PET-OMat-S (machine-learned potential) gives CuRh2Ti in P4/mmm a lowest optical-branch frequency at the BZ center (negative for an imaginary mode) of 145.1 cm^-1.
GGA-PBEsol predicts that NiMnTaTi in F-43m ((001)-plane biaxial strain: -1%) has a lowest optical-branch frequency at the BZ center (negative for an imaginary mode) of 170.7 cm^-1.
HSE06+D3 predicts that WMo2Se6 in Cm (P = 1 GPa) has a lowest optical-branch frequency at the BZ center (negative for an imaginary mode) of 119.7 cm^-1.
CHGNet 0.3.0 (machine-learned potential) predicts that Sc3La2P4As in Imm2 has a lowest optical-branch frequency at the BZ center (negative for an imaginary mode) of 40.23 cm^-1.
GGA-PBEsol gives CaAl2Si2-type BaCd2As2 in P-3m1 a lowest optical-branch frequency at the BZ center (negative for an imaginary mode) of 54.72 cm^-1 and an in-plane (⊥ c) lattice thermal conductivity at room temperature of 4.011 W m⁻¹ K⁻¹. In experiments on BaCd2As2 (P-3m1), the thermal conductivity is 2.8 W/(m K) (polycrystal, 300 K, less the electrons' part).
HSE predicts that NaAlSe2 in C2/c (-0.8% biaxial strain in the (001) plane) has a lowest optical-branch frequency at the BZ center (negative for an imaginary mode) of 59.46 cm^-1.
HSE gives TaGe2 in Fddd a lowest optical-branch frequency at the BZ center (negative for an imaginary mode) of 105.7 cm^-1.
GGA-PBEsol gives Al3CoRu2Ti3 in P-62m a lowest optical-branch frequency at the BZ center (negative for an imaginary mode) of 121.1 cm^-1.
HSE gives AlNb2C MAX phase in P63/mmc a lowest optical-branch frequency at the BZ center (negative for an imaginary mode) of 86.87 cm^-1.
r²SCAN predicts that LaNiPdAs2 in I-4m2 (+1.5% biaxial strain in the (110) plane, other dimensions held) has a lowest optical-branch frequency at the BZ center (negative for an imaginary mode) of -39.84 cm^-1.
PET-OMAD-S (machine-learned potential) gives Zn3HfCd2 in P4/mmm (lattice fixed to that of Mg2HfZn3) a lowest optical-branch frequency at the BZ center (negative for an imaginary mode) of 64.53 cm^-1.
r²SCAN gives AlNb5 in Cmmm a lowest optical-branch frequency at the BZ center (negative for an imaginary mode) of 109.8 cm^-1.
HISS predicts that AuNiIr4 in P4/mmm has a lowest optical-branch frequency at the BZ center (negative for an imaginary mode) of 61.83 cm^-1.
r²SCAN predicts that Hf2B3C in Imm2 (lattice fixed to that of Y2B3C) has a lowest optical-branch frequency at the BZ center (negative for an imaginary mode) of 64.07 cm^-1.
r²SCAN predicts that TaScO4 in C2/m has a lowest optical-branch frequency at the BZ center (negative for an imaginary mode) of 71.21 cm^-1, a direction-averaged optical dielectric constant of 4.054 and a static refractive index n(0) averaged over directions of 2.014.
MACE-MPA-0 (machine-learned potential) predicts that Lu3ScS8 in P1 has a lowest optical-branch frequency at the BZ center (negative for an imaginary mode) of 60.61 cm^-1.
PBE0 predicts that K2TeCl4 in I4/mmm has a lowest optical-branch frequency at the BZ center (negative for an imaginary mode) of 44.44 cm^-1.
r²SCAN predicts that Ag2PdY3 in P4/mmm (P = 1 GPa) has a lowest optical-branch frequency at the BZ center (negative for an imaginary mode) of 58.84 cm^-1.
HSE predicts that AgCuTi4 in P4/mmm (lattice fixed to that of Ti4AuAg) has a lowest optical-branch frequency at the BZ center (negative for an imaginary mode) of 88.32 cm^-1.
MACE-MPA-0 (machine-learned potential) predicts that Sc2MgSiO6 in I4/m has a lowest optical-branch frequency at the BZ center (negative for an imaginary mode) of -290.1 cm^-1.
GGA-PBEsol predicts that AlZnScO4 in R3m has a lowest optical-branch frequency at the BZ center (negative for an imaginary mode) of 108.4 cm^-1, a direction-averaged optical dielectric constant of 4.096, a directionally averaged lattice thermal conductivity κ_L at room temperature of 17.05 W m⁻¹ K⁻¹, an in-plane (⊥ c) lattice thermal conductivity at room temperature of 20.09 W m⁻¹ K⁻¹, a κ_L,c(300 K) of 10.97 W m⁻¹ K⁻¹ and a mean phonon thermal conductivity κ_ph at room temperature, excluding phonon-isotope scattering of 17.37 W m⁻¹ K⁻¹.
HISS predicts that RuNaF6 in R-3 (remark: doubtful: it relaxed to a cell whose proportions differ from the given one's by over 8%) has a lowest optical-branch frequency at the BZ center (negative for an imaginary mode) of 22.72 cm^-1.
SevenNet-0 (machine-learned potential) predicts that NbNaK2Se4 in I-42m has a lowest optical-branch frequency at the BZ center (negative for an imaginary mode) of 46.14 cm^-1.
r²SCAN gives Ga4AlP2As3 in R3m (+3% biaxial strain in the (0001) plane, other dimensions held) a lowest optical-branch frequency at the BZ center (negative for an imaginary mode) of 49.14 cm^-1.